(120) Ta2Pd3Se8 surface [Pbam]
functional: r²SCAN
surface energy per unit area: 0.20 J/m^2

LuSnSbO6 [P312]
functional: Boltzmann equation in r²SCAN
proportion of κ_L due to wave-like phonon tunnelling at 300 K (Boltzmann equation, r2SCAN): 1.16 %
lattice thermal conductivity anisotropy κ_max/κ_min at 300 K (r2SCAN): 1.19
lattice thermal conductivity along the least conductive direction at 300 K (r2SCAN): 12.86 W m-1 K-1
r2SCAN average phonon linewidth-to-frequency ratio at 300 K: 0.8 %
r2SCAN BTE lattice thermal conductivity at 300 K, averaged over x, y and z: 14.51 W m-1 K-1

AgCdInS3 [Cm], (100) surface
functional: r²SCAN+rVV10
remark: may be polar
surface energy per unit area: 0.66 J/m^2

AgHg2InTe4 [I-42m], temperature: 300, mass of: Hg, mass: 112.4
functional: Boltzmann equation in r²SCAN, with Hg's mass set to 112.4
remark: without scattering by electrons
directionally averaged κ_L at 300 K from the r2SCAN phonon BTE with one element's mass altered: 1.12 W m-1 K-1
maximum directional κ_L at 300 K from the r2SCAN phonon Boltzmann transport equation with one element's mass modified: 1.18 W m-1 K-1
lattice thermal conductivity along the least conductive direction at 300 K (BTE, r2SCAN, one element's atomic mass modified): 1.09 W m-1 K-1
lattice thermal conductivity anisotropy κ_max/κ_min at 300 K with one element's mass changed (BTE, r2SCAN): 1.09
r2SCAN BTE isotope-pure κ_ph at T = 300 K, averaged over directions, with one element assigned a different mass: 1.12 W m-1 K-1
lattice thermal conductivity along the a axis at 300 K from the Boltzmann transport equation in r2SCAN with the atomic mass of one element changed: 1.09 W m-1 K-1

alpha-WB [I41/amd]
functional: r²SCAN
mean atomic volume: 10.3 Å³/atom
lab value: volume 10.27 Å³/atom (diffraction)

Fe3GaSi2 [P6/mmm], j: 1.15, double counting: fixed, bands: r2scan, kelvin: 600
functional: r²SCAN+DMFT at 600 K with J = 1.15 eV and a fixed double counting, paramagnetic, with an assumed rate for phonons
DMFT-calculated dc resistivity in the PM phase at 600 K: 126 uOhm cm

TeSe2 [P-3m1]
functional: r²SCAN+rVV10
calculated VBM–CBM gap: 0.15 eV

BaSrLuBiO6 [Pc]
functional: HSE
ΔH_f: -2.45 eV atom⁻¹